## clinopyroxene NaMnGe2O6
r²SCAN results
largest on-site spin moment: 3.770 Bohr magnetons
experiment: ordered moment = 1.92 μB (for Mn, 3 K, neutron powder diffraction)

## InMnF4 (space group #215)
PBE+U results
largest on-site spin moment: 4.556 Bohr magnetons

## CdCl2-type NiCl2 (space group R-3m), -1% biaxial strain in the (0001) plane
r²SCAN results
largest on-site spin moment: 1.595 Bohr magnetons
experiment: unstrained NiCl2 (CdCl2 type, R-3m): ordered moment = 2.11 μB (for Ni)

## Co3TeF12 (space group #139)
PBE+U results
largest on-site spin moment: 3.250 Bohr magnetons

## LiCaVF6 (space group #163), on the lattice of LiCaInF6
PBE+U results
largest on-site spin moment: 1.859 Bohr magnetons

## BaLuV2O6 (space group #65)
PBE+U results
largest on-site spin moment: 1.470 Bohr magnetons

## ZrTi2VO8 (space group #8)
r2SCAN+rVV10 results
largest on-site spin moment: 0.982 Bohr magnetons

## ZnMnSeS (space group #156), +0.8% biaxial strain in the (0001) plane
GGA-PBE results
largest on-site spin moment: 4.262 Bohr magnetons
total energy per atom referenced to zero strain: 0.716 meV atom⁻¹
mean biaxial stress (tension positive): 0.773 GPa

## Mn6IrPtN2 (space group P4/mmm)
HSE results
remark: doubtful
largest on-site spin moment: 3.969 Bohr magnetons

## Sb2RuAlO6 (space group #12), at 6 GPa
DFT-LDA results
remark: doubtful
largest on-site spin moment: 0.001 Bohr magnetons

## Pb3Cr2O7 (space group #36)
PBE+U results
largest on-site spin moment: 2.910 Bohr magnetons

## Mg4CoPt4Sn6 (space group #160)
GGA-PBE results
largest on-site spin moment: 0.010 Bohr magnetons

## Mn6Co7Al16 (space group #225)
GGA-PBE results
largest on-site spin moment: 2.470 Bohr magnetons

## Cr12Fe11C6 (space group #225)
GGA-PBE results
largest on-site spin moment: 2.330 Bohr magnetons

## AgCuCr2O4 (space group #12), +4.5% shear strain between [100] and [010]
GGA-PBEsol results
largest on-site spin moment: 2.362 Bohr magnetons
total energy per atom referenced to zero strain: 1.791 meV atom⁻¹

## chromium(III) selenide (space group #148), +1.5% uniaxial strain along [0001]
HSE results
largest on-site spin moment: 3.060 Bohr magnetons
experiment: unstrained Cr2Se3 (R-3): ordered moment = 2.6 μB (for Cr, 6.5 K, quoted from the magnetic structure study of Adachi et al.)

## BaCr3O7 (space group #59)
r²SCAN results
largest on-site spin moment: 2.300 Bohr magnetons

## VCr4SiC (space group #36)
GGA-PBE results
largest on-site spin moment: 0.010 Bohr magnetons

## SrCo2Re2O7 (space group R32)
r²SCAN results
largest on-site spin moment: 2.460 Bohr magnetons

## CsCrP2Se7 (space group #5), -0.5% uniaxial strain along [100]
PBE0 results
largest on-site spin moment: 3.151 Bohr magnetons

## RbGdZnF6 (space group #11)
PBE+U results
largest on-site spin moment: 6.840 Bohr magnetons

## TiBiSc2O6 (space group #155), on the lattice of TiYSc2O6
GGA-PBE results
largest on-site spin moment: 0.409 Bohr magnetons

## Sr2RuNbO6 (space group #87)
GGA-PBEsol results
largest on-site spin moment: 0.744 Bohr magnetons

## ordered MnPS1.5Se1.5 (space group #146), +0.5% biaxial strain in the (0001) plane
r2SCAN+rVV10 results
largest on-site spin moment: 4.383 Bohr magnetons
total energy per atom referenced to zero strain: 0.436 meV atom⁻¹
mean biaxial stress (tension positive): 0.644 GPa
experiment: unstrained MnPS1.5Se1.5 (alloy, layered rhombohedral, MnPSe3 type, R-3): ordered moment = 4.37 μB (for Mn, 15 K, neutron magnetic PDF)

## NaFeZn3F9 (space group #188)
PBE+U results
largest on-site spin moment: 3.790 Bohr magnetons

## Ba2VO3F (space group #129)
PBE+U results
largest on-site spin moment: 1.870 Bohr magnetons

## HfVO4 (space group #31)
r2SCAN+rVV10 results
largest on-site spin moment: 1.009 Bohr magnetons

## MnCoAs (space group #129)
GGA-PBE results
largest on-site spin moment: 3.168 Bohr magnetons

## AuInMn3O8 (space group Cm)
GGA-PBE results
largest on-site spin moment: 2.450 Bohr magnetons

## BaSrFeBiO6 (space group #216)
GGA-PBE results
remark: not the ground state
largest on-site spin moment: 2.712 Bohr magnetons

## Ti3VO8 (space group P-4m2)
DFT-LDA results
largest on-site spin moment: 1.015 Bohr magnetons

## FeRhC (space group #62)
GGA-PBE results
largest on-site spin moment: 1.190 Bohr magnetons